First-principles data

Q: What does PBE+U give for K2NiGe2O6 (C2221)?
A: The largest single-site spin moment (m_max) is 1.780 Bohr magnetons.

Task: estimate the DFT-PBEsol result for TaVO5 (P21/m) (+4.5% shear strain between [100] and [010]).
Answer: hole eff. mass (directional harmonic avg.) 2.497 mₑ, strain-induced change in total energy 4.015 meV per atom and shear stress component 2.305 GPa

Task: estimate the DFT-r2SCAN result for ScBaLiTeO₆ (F-43m) (remark: without LO-TO splitting).
Answer: highest phonon wavenumber at q = 0 (without LO–TO splitting) 768 cm^-1

Task: estimate the DFT-r2SCAN result for GeBi2Sb2Te7 (P-3m1).
Answer: electron effective mass 0.14 mₑ

Task: estimate the r2SCAN+rVV10 result for PbGe2C (P3m1).
Answer: E_form 0.46 eV per atom

Task: estimate the GFN1-xTB (tight binding) result for AlGaAs₂ (P-3m1) (remark: doubtful: it relaxed to a cell whose proportions differ from the given one's by over 8%).
Answer: lowest Γ-point phonon frequency excluding acoustic modes (imaginary reported as negative) 96.02 cm^-1

Q: What does GFN1-xTB (tight binding) give for AlGaIn₂N₄ (P3m1) (ε_biax = +1.5% in the (11-20) plane)?
A: The strain-induced change in total energy is 3.095 meV per atom and the average in-plane normal stress (+ tensile, − compressive) is 2.193 GPa.

Task: estimate the DFT-PBE result for Ni₂BaP₂ (I4/mmm) (ε_biax = -1% in the (001) plane).
Answer: atomic volume 18.5 Å3/atom

Task: estimate the Stillinger-Weber (force field) result for Hg₇Se₂Te₅ (R3m).
Answer: elastic modulus C44 13.83 GPa, VRH Poisson's ratio 0.346, longitudinal acoustic velocity (polycrystalline average) 2.828 km/s, polycrystalline transverse sound velocity 1.373 km/s and Debye temperature from elastic wave velocities 144.6 K

Task: estimate the DFT-PBEsol result for AgLaOSe (P3m1).
Answer: E_form -1.68 eV per atom

Q: What does MACE-MPA-0 (machine-learned potential) give for NaLiTa2O6 (R3)?
A: The atomic volume is 11.7 Å3/atom.

Task: estimate the WC result for TaPb₂FeO₆ (Fm-3m) (remark: not the ground state).
Answer: largest single-site spin moment (m_max) 4.023 Bohr magnetons
Experiment gives TaPb2FeO6 (alloy, R3m) an ordered moment of 3.08 μB (for Fe, 10 K, neutron powder diffraction).